Calculated properties

DFT (r2SCAN) run on tetragonal Ca4P2O (space group I4/mmm), (100)-oriented surface, 4.5 Å thick film finished: surface energy = 0.78 J/m2
DFT (PBEsol) run on orthorhombic TiPtSi2 (space group Pmn21), (100)-oriented surface, 7.1 Å thick film finished: mean distance to the nearest neighbour = 2.458 Å, distance between the film's outermost nuclei = 5.428 Å, shortest distance between two atoms = 2.353 Å
SevenNet-l3i5 (machine-learned potential) run on ZnHgTe2 (space group R3m) finished: volume = 33.1 Å³/atom
PBEsol+D3(BJ) run on 3C-SiC (space group F-43m), neutral C-on-Si antisite, 54-atom cell, C-rich (remark: doubtful: it includes the strain energy of another functional's geometry) finished: formation energy = 3.61 eV
DFT-LDA run on CuAu-type NaBi, sodium-site titanium, on 1 of 16 sublattice sites (remark: doubtful: it includes the strain energy of another functional's geometry) finished: substitution energy = 1.06 eV
MACE-MPA-0 (machine-learned potential) run on monoclinic Pd2Cd3HgAl2 (space group Pm) finished: bulk modulus = 55 GPa
DFT (PBEsol) run on Ba3Ge2 (space group P43212) finished: lattice constant a = 6.247 Å, lattice constant c = 17.03 Å, density = 5.569 g/cm³, mean distance to the nearest neighbour = 3.058 Å, shortest distance between two atoms = 2.595 Å
PET-OMat-S (machine-learned potential) run on trigonal Mg2AsI (space group P3m1), (11-20)-oriented surface, 4.1 Å thick film finished: surface energy = 0.30 J/m2
RPBE run on orthorhombic Ca6Cu3Al20Sn (space group Cmm2) finished: density of states within about 0.4 eV of the Fermi level = 0.273 states/eV per atom
DFT-LDA run on rhombohedral magnesium tin nitride (space group R3m), (11-20)-oriented surface, 5.1 Å thick film finished: surface energy = 1.70 J/m2
MACE-MPA-0 (machine-learned potential) run on Ti2Pt2AlAs (space group Pmn21), neutral Al-on-Ti antisite (next to 2 Al, 3 As, 6 Pt and 4 Ti), 24-atom cell, from the pure elements finished: formation energy = 1.62 eV
hybrid DFT (HSE06) run on 2H-copper gallium oxide finished: computed smallest direct gap = 3.567 eV [lab value: CuGaO2 (Pna21): band gap = 1.47 eV (powder, diffuse reflectance absorption edge)]
AM05 run on ZnSiN2 (space group R3m), (11-20) surface, 9.2 Å film (remark: doubtful: it includes the strain energy of another functional's geometry) finished: surface energy = 1.06 J/m2
HSE06@PBE run on orthorhombic Sb2Se3 (space group Pnma), sheet, 1 layer finished: electron affinity = 4.16 eV [lab value: Sb2Se3 (Pnma): electron affinity = 4.15 eV]
RPBE run on orthorhombic BaIn2Al2 (space group Imm2) finished: density of states within about 0.4 eV of the Fermi level = 0.287 states/eV per atom
PW91 run on cubic Fe2HfO4 (space group Fd-3m) finished: computed band gap = 0.00 eV
DFT (PBEsol) run on silicon, (001)-oriented surface, hydrogen-terminated film, 10.9 Å thick finished: electron affinity = 3.91 eV
DFT (PBE) run on cubic Na3AgO (space group Pm-3m) finished: electron effective mass = 0.19 m_e
DFT (r2SCAN) run on monoclinic cobalt monogermanide, (100)-oriented surface, 11.3 Å thick film (remark: doubtful: it includes the strain energy of another functional's geometry) finished: surface energy = 1.85 J/m2
PET-OMAD-S (machine-learned potential) run on Sr2Hf2Pb2As (space group Cc) finished: shear modulus (Hill average) = 22.56 GPa, Young's modulus (Hill average) = 58.34 GPa, highest zone-centre vibration of the computed cell = 196.2 cm⁻¹, Poisson's ratio (Hill average) = 0.293, longitudinal speed of sound in a polycrystal = 2.959 km/s, transverse speed of sound in a polycrystal = 1.601 km/s
DFT (PBE) run on orthorhombic PbGeSSe (space group Pmn21), (100)-oriented surface, 8.0 Å thick film finished: electron affinity = 3.69 eV
DFT (PBE) run on monoclinic Ge2Si3 (space group C2/m) finished: computed smallest direct gap = 0.816 eV
DFT (r2SCAN) run on orthorhombic InAl2P3 (space group Imm2), (100)-oriented surface, 4.0 Å thick film finished: mean distance to the nearest neighbour = 2.321 Å, distance between the film's outermost nuclei = 2.372 Å, shortest distance between two atoms = 2.282 Å
DFT-LDA run on trigonal Mo2S2SeTe (space group P3m1), neutral sulfur-on-selenium antisite defect, 24-atom supercell, referenced to the pure elements (remark: doubtful: it includes the strain energy of another functional's geometry) finished: formation energy = -0.66 eV